First-principles data

SiO2 (space group P6222) / HSE06 hybrid DFT / calculated min. direct gap: 7.641 eV [experiment: SiO2 (P42/mnm): optical gap = 8.75 eV (single crystal, 290 K, optical absorption threshold)]
zinc-blende CdSe, at the lattice parameters of HgSe / DFT-LDA / calculated min. direct gap: 0.222 eV [experiment: unstrained CdSe (sphalerite, F-43m): band gap = 1.7 eV (300 K, direct)]
GaInN2 (space group R-3m), at the lattice parameters of ScInN2 / PET-OMat-S (machine-learned potential) / softest optical mode frequency at q = 0 (negative if unstable): -61.45 cm⁻¹
N2TaW (space group Pmm2), ordered Pmm2 structure with 17% unlike-atom pairs / PET-MAD-S 1.6 (machine-learned potential) / energy relative to the Pmm2 ordering with 33% unlike pairs: -1.457 meV/atom
NbO4Ta (space group P21/c) / GGA-PBE / cell volume per atom: 11.0 Å^3/atom
Cd2CrPt2Ru (space group R3m) / PET-OMat-S (machine-learned potential) / formation enthalpy: 0.35 eV per atom
WMoTe4 (space group P-6m2) / DFT-LDA / me*: 0.40 mₑ
InN8Sc7 (space group P2/m), biaxially strained by +1.5% in the (001) plane / PET-OMat-S+D3(BJ) (machine-learned potential) / energy relative to the unstrained structure: 7.154 meV/atom / average in-plane stress (σxx + σyy)/2 (tensile > 0): 6.542 GPa
N4Si2Zr (space group R3m), biaxially strained by +3.6% in the (0001) plane, cell otherwise fixed / HSE06@PBE / calculated min. direct gap: 3.156 eV
KMgSb (space group P4/nmm), -4.5% biaxial strain in the (110) plane / DFT-LDA / softest optical mode frequency at q = 0 (negative if unstable): 77.46 cm⁻¹
HfO6SiSn (space group P2) / DFT-LDA / a: 5.559 Å / b: 6.280 Å / lattice parameter c: 5.665 Å / calculated density: 3.962 g/cm^3 / mean nearest-neighbor separation: 1.750 Å / angle β between the conventional lattice vectors a and c: 116.8 degrees
C4Ge2Sn3Ta3 (space group P3m1) / DFT-LDA / formation enthalpy: 0.56 eV per atom
AsBP2Sb2 (space group Cm) / PBE+D3(BJ) / mean bond length between the B site and its 4 nearest neighbours: 2.019 Å
fluorite-type CoSi2 (space group Fm-3m), biaxially strained by -3% in the (001) plane, cell otherwise fixed / SevenNet-0 (machine-learned potential) (remark: without LO-TO splitting) / ω_max(Γ): 413 cm⁻¹
AlN6Sc2Y3 (space group P3m1), biaxially strained by -3% in the (0001) plane / r2SCAN meta-GGA / calculated min. direct gap: 1.128 eV
HfO4W (space group C2/m) / GGA-PBE / calculated density: 9.154 g/cm^3 / mean nearest-neighbor separation: 2.024 Å / a: 10.32 Å / b: 4.047 Å / lattice parameter c: 7.990 Å / angle β between the conventional lattice vectors a and c: 112.0 degrees
Ge7Si3 (space group R3m) / GGA-PBEsol / formation enthalpy: 0.01 eV per atom
HfN2W (space group P-6m2), +2.4% strain applied along the [0001] axis / GGA-PBEsol / a: 2.906 Å / lattice parameter c: 5.992 Å / calculated density: 14.79 g/cm^3 / mean nearest-neighbor separation: 2.200 Å / distance from tungsten to the closest atom in its first coordination shell: 2.147 Å / first-shell W bond distance (max.): 2.147 Å
AuTlSeTe (space group P3m1), at 2 GPa / PET-OMat-S (machine-learned potential) / cell volume per atom: 31.1 Å^3/atom
C3N3NbTi5 (space group Cm), -2.4% strain applied along the [100] axis / GGA-PBEsol / cell volume per atom: 9.7 Å^3/atom
T1-Mo5Si3, biaxially strained by +1% in the (001) plane, cell otherwise fixed / GGA-PBE / average DOS within approximately ±0.4 eV of the Fermi level: 0.671 states/eV per atom / energy relative to the unstrained structure: 4.977 meV/atom / average in-plane stress (σxx + σyy)/2 (tensile > 0): 5.646 GPa
O3PbSn (space group Amm2) / GGA-PBE / cell volume per atom: 14.7 Å^3/atom [experiment: O3PbSn (Fd-3m): volume = 15.39 Å³/atom (diffraction)]
MoNa2O6Sn (space group R-3) / GGA-PBE (remark: without LO-TO splitting) / ω_max(Γ): 830 cm⁻¹
S2Ta, nanosheet, +1.5% equibiaxial in-plane strain / GGA-PBE / calculated energy band gap: 0.00 eV